DFT results

Ba1 Bi2 (Cmcm) was studied in PBEsol, where its theoretical band gap equals 0.0 eV.

Within LDA, Si1 Sn1 Te1 (P4/nmm) is found to have a density of states within about 0.2 eV of the Fermi level of 0.431 states/eV per atom.

Within MACE-MPA-0 (machine-learned potential), fcc tantalum is found to have an energy relative to the bcc structure of 259.9 meV/atom.

yttrium hexaboride (YB6) (Pm-3m) was studied in r2SCAN, where its volume equals 10 Å³/atom.

Within PBEsol, Ba1 Se6 Sn2 Sr1 (Imm2) is found to have an energy of formation of -0.9 eV/atom.

La1 Mn1 Ru1 Si2 (I-4m2) was studied in PBEsol, where its volume equals 17 Å³/atom.

Within PBE, Hf2 O8 Si1 Zr1 (I-4m2) is found to have an energy of formation of -3.2 eV/atom.

In experiments on unstrained SrC2 (I4/mmm), the highest zone-centre phonon is 1852 cm⁻¹ (Raman). Within PBE, CaC2-type strontium carbide (under uniaxial strain of -3% in the [110] direction) (remark: without LO-TO splitting) is found to have a top optical phonon of 1860 cm-1.

Co1 O4 Sr1 Y1 (Cmmm) (Amm2 ordered phase, 67% dissimilar pairs) was studied in AM05 (remark: doubtful: it includes the strain energy of another functional's geometry), where its energy relative to the I4mm order equals 15.79 meV/atom.

TlAsF6 (R-3) was studied in PBE, where its theoretical band gap equals 4.9 eV.

C2 Eu1 Lu1 W1 (Pnma) was studied in PBE+U, where its lattice constant a equals 6.661 Å, its lattice constant b equals 5.260 Å and its lattice constant c equals 10.15 Å.

Within MACE-MPA-0 (machine-learned potential), Mg4TiSnO8 (F-43m) is found to have an energy of formation of -2.7 eV/atom.

CuSn3O4 (P4mm) was studied in LDA (VWN), where its density of states within about 0.2 eV of the Fermi level equals 0.215 states/eV per atom.

Within SevenNet-0 (machine-learned potential), IrIn3 (P42/mnm) is found to have a volume of 23 Å³/atom.

F2 Li1 Rb1 (C2/c) (+2.4% strain along [100], no Poisson relaxation) was studied in PBE+D3(BJ), where its mean electron mass equals 0.55 m_e.

YRu3AlSi (P63/mmc) was studied in r2SCAN, where its theoretical band gap equals 0.0 eV.

La3 O6 Sc1 (P3m1) (constrained to the La3YO6 lattice) was studied in PBEsol, where its mean distance to the nearest neighbour equals 2.309 Å and its mean distance from the Sc site to its 4 nearest neighbours equals 2.178 Å.

CaZrAs2 (R-3m) was studied in TPSS, where its volume equals 23 Å³/atom.

Within HSEsol, Br2 Cu1 Li1 (Pmn21) is found to have a theoretical band gap of 3.1 eV.

cubic strontium stannate (Pm-3m) was studied in PBE, where its mean electron mass equals 0.18 m_e.

When GaAs (F-43m) is measured, the volume is 22.59 Å³/atom (diffraction). cubic gallium arsenide was studied in PBE, where its volume equals 24 Å³/atom.

ZnCd3S4 (Amm2) (Ima2 order) was studied in PBEsol (remark: doubtful: it includes the strain energy of another functional's geometry), where its energy relative to the P-43m order equals 8.808 meV/atom.

Within LAK, Sr2Zr2O3S3 (Pmmm) is found to have a theoretical smallest direct gap of 1.747 eV.

Within PBEsol, N2 Ti1 Zr1 (R-3m) is found to have a density of states within about 0.2 eV of the Fermi level of 0.346 states/eV per atom.

Within PET-OMat-S+D3(BJ) (machine-learned potential), HfZrO4 (P-4m2) (+0.8% uniaxial strain along [110]) is found to have a volume of 11 Å³/atom.

Within r2SCAN, C2 Nb1 Ta1 (P4/mmm) is found to have a density of 11.04 g/cm³, a mean distance to the nearest neighbour of 2.237 Å, a lattice constant a of 3.164 Å, a lattice constant c of 4.476 Å and a mean distance from the Nb site to its 6 nearest neighbours of 2.237 Å.

Hg1 Te2 Zn1 (P63mc) was studied in PBEsol, where its elastic constant C44 equals 15.54 GPa, its Poisson's ratio (Hill average) equals 0.328, its longitudinal speed of sound in a polycrystal equals 3.123 km/s, its transverse speed of sound in a polycrystal equals 1.581 km/s and its elastic Debye temperature equals 167.8 K.

InGa2AlO6 (R3) was studied in revPBE, where its energy of formation equals -1.8 eV/atom.

C1 Ga3 Sc1 (Pm-3m) was studied in PBEsol (remark: doubtful), where its density of states within about 0.2 eV of the Fermi level equals 0.610 states/eV per atom.

Within PBE, vacancy-ordered double perovskite rubidium hexachlorotellurate (-2.4% isotropic strain within the (001) plane) is found to have a hole mass (harmonic mean over directions) of 1.948 m_e, an energy relative to the unstrained cell of 2.494 meV/atom and a mean in-plane stress, positive in tension of -0.460 GPa.

C1 Ge3 Pb1 Si3 (R3m) was studied in MACE-MPA-0 (machine-learned potential) (remark: doubtful: it relaxed to a cell whose proportions differ from the given one's by over 8%), where its volume equals 20 Å³/atom.

Within optB88-vdW, As1 Mg3 P1 (Cmme) (+2.4% strain along [001], no Poisson relaxation) is found to have a theoretical band gap of 0.2 eV.